Simulation summary

Q: What does PBEsol give for the indium gallium aluminum antimonide In2GaAlSb4 in P3m1 (+1.2% equibiaxial strain in (0001)) (remark: without LO-TO splitting)?
A: The ω_max(Γ) is 302 cm-1.

Q: What does PBE give for ClHNa2 in R-3m (under biaxial strain of +1% in the (10-10) plane, other dimensions fixed)?
A: The lowest optical phonon frequency at Γ (imaginary shown as negative) is 115.7 cm-1, the mean high-frequency relative permittivity is 2.753 and the directionally averaged long-wavelength refractive index is 1.659.

Task: estimate the LDA result for Co3GeS2Sn in R-3m (remark: doubtful: the smearing may have much effect on the result).
Answer: net spin moment 0.00 μB/atom

Task: estimate the PET-OMat-S (machine-learned potential) result for half-Heusler titanium cobalt antimonide (+2.4% equibiaxial strain in (111)).
Answer: V/N 17.5 Å³/atom

Q: What does MEAM (force field) give for the Cr-Ni compound CrNi3 in R-3m?
A: The V/N is 11.2 Å³/atom.

Task: estimate the r²SCAN+rVV10 result for SbTeTh in P4/nmm.
Answer: electronic DOS in a window of about ±0.2 eV centered on the Fermi energy 0.404 states/eV per atom

Task: estimate the PBE+U result for KMnAs3O9 in P-6c2.
Answer: V/N 16.6 Å³/atom

Q: What does PET-OMAD-S (machine-learned potential) give for the tin gallium selenide SnGa4Se7 in Pc (uniaxial [001] strain of -1%)?
A: The V/N is 26.1 Å³/atom.
In the lab, unstrained SnGa4Se7 (Pc) shows a volume of 26.25 Å³/atom (293 K, diffraction).